We ran HISS on Pd6ZrHf2Mg3 in Immm and found that its V/N is 17.1 A^3/atom. We ran DFT-r2SCAN on Be2MgP2 in P-3m1 and found that its V/N is 14.2 A^3/atom. We ran PET-MAD-S 1.6 (machine-learned potential) on WVP2 in Imm2 and found that its heat of formation is -0.66 eV per atom. We ran DFT (LDA) on AgCd2AlTe4 in I-42m (at 6 GPa) and found that its calculated band gap is 1.03 eV. We ran B1WC on TiZnN2 in P3m1 (cell parameters taken from ZnHfN2) and found that its calculated E_g (direct) is 2.318 eV. We ran PET-OMAD-S (machine-learned potential) on YPd5Ga in P4/mmm and found that its lowest zone-center optical phonon frequency (negative if imaginary) is 91.34 cm-1. When Li2ScTlS2Se2 in P1 is calculated with PET-OMat-S (machine-learned potential), the V/N is 25.6 A^3/atom. We ran PBE0 on Pb4SSe2Te in R3m (at 6 gigapascals) and found that its calculated E_g (direct) is 1.067 eV. We ran DFT-HSE06 on Zn2HgMg2Te5 in R3m (at 1 gigapascals) (remark: without LO-TO splitting) and found that its maximum zone-center phonon frequency (no LO-TO splitting) is 292 cm-1. When V2NiCu in P4/mmm is calculated with DFT-PBEsol, the density of states N(E) averaged over approximately E_F ± 0.2 eV is 0.972 states/eV per atom, the Fermi-surface average of v_F is 3.376 10⁵ m/s, the Voigt–Reuss–Hill shear modulus is 70.96 GPa, the Hill Young's modulus E_H is 190.9 GPa, the elastic stiffness constant C11 is 359.6 GPa and the elastic stiffness constant C12 is 85.20 GPa. We ran PET-MAD-S 1.6 (machine-learned potential) on CaSrBa2 in Pmmm and found that its Voigt–Reuss–Hill shear modulus is 6.56 GPa, its Hill Young's modulus E_H is 16.62 GPa, its Poisson's ratio ν_H in the Hill approximation is 0.268, its longitudinal sound velocity v_l (polycrystalline) is 2.619 km/s, its transverse wave speed c_T in a polycrystalline solid is 1.476 km/s and its Debye characteristic temperature from elastic data is 128.1 K. When GaAs0.2Sb0.8 (alloy, F-43m) is measured, the band gap is 0.68 eV (polycrystal, 300 K, optical). When Ga5AsSb4 in Cm is calculated with DFT-PBEsol, the calculated band gap is 0.00 eV. When AlIn2NAs2 in P3m1 is calculated with DFT (LDA), the density of states N(E) averaged over approximately E_F ± 0.2 eV is 0.118 states/eV per atom. When AuRb4ICl2 in P2/m is calculated with DFT-r2SCAN, the unit-cell parameter a is 8.413 Å, the b lattice parameter is 4.858 Å, the c lattice constant is 8.521 Å, the ρ_calc is 3.720 g/cm3, the average nearest-neighbour interatomic distance is 3.385 Å and the conventional unit cell angle β is 109.2 deg. We ran r2SCAN+rVV10 on stannite SnHgCu2Te4 and found that its V/N is 29.7 A^3/atom. When ZnAl2Ba3 in P4/mmm is calculated with optB86b-vdW (remark: doubtful: it includes the strain energy of another functional's geometry), the heat of formation is -0.14 eV per atom. When Li4SrAs2 in R-3m (on the lattice of Li4SrP2) is calculated with DFT (LDA), the calculated E_g (direct) is 1.415 eV. When Al3AuSc2 in R-3m is calculated with DFT-HSE06, the density of states N(E) averaged over approximately E_F ± 0.2 eV is 0.631 states/eV per atom. When AlGaScN3 in P3m1 (uniaxial strain ε = +0.5% along [1-100]) is calculated with DFT-r2SCAN, the mean transverse strain ε_trans is -0.111 %. Experiment gives unstrained Cu (Fm-3m) a band gap of 0 eV (a metal, no gap). We ran HSEsol on fcc Cu (+5.4% shear deformation between [001] and [110]) and found that its calculated band gap is 0.00 eV. We ran DFT-r2SCAN on Al3Rh4W in P4/mmm and found that its heat of formation is -0.88 eV per atom. When ZrSrSeO6 in P312 (cell parameters taken from SrZrTeO6) is calculated with DFT-PBEsol, the static ε_r is 15.0. When SnIn2BeAs2P2 in C2 (at 2 gigapascals) is calculated with DFT-HSE06, the calculated E_g (direct) is 1.388 eV. When MgGe2S2Se in Immm is calculated with DFT (LDA), the calculated E_g (direct) is 0.892 eV. When HfAl2SrO6 in R3 is calculated with DFT-PBEsol (remark: without LO-TO splitting), the maximum zone-center phonon frequency (no LO-TO splitting) is 734 cm-1. We ran MS1 on Ta2CN in P3m1 and found that its heat of formation is -0.24 eV per atom. When GaZnAgSe3 in Cm is calculated with DFT-PBEsol, the heat of formation is -0.48 eV per atom. When SnHf3Ba4O12 in P4/mmm is calculated with DFT-r2SCAN, the lowest zone-center optical phonon frequency (negative if imaginary) is 59.13 cm-1, the mean clamped-ion dielectric constant is 4.308, the n_∞ (orientational average) is 2.075 and the optical anisotropy Δn (n_e − n_o) is 0.006. We ran DFT-PBEsol on Y2CN2O2 in P-3m1 and found that its V/N is 13.7 A^3/atom. We ran r2SCAN+rVV10 on WZrTe4 in R3m and found that its ρ_calc is 7.751 g/cm3, its average nearest-neighbour interatomic distance is 2.817 Å, its unit-cell parameter a is 3.729 Å, its c lattice constant is 41.91 Å and its average nearest-neighbor distance at the 6-coordinate Zr site is 2.875 Å. We ran DFT-HSE06 on ZrZn2Si in P4/mmm and found that its heat of formation is -0.42 eV per atom. We ran DFT-r2SCAN on Ta2CO in P4/mmm and found that its density of states N(E) averaged over approximately E_F ± 0.4 eV is 0.455 states/eV per atom.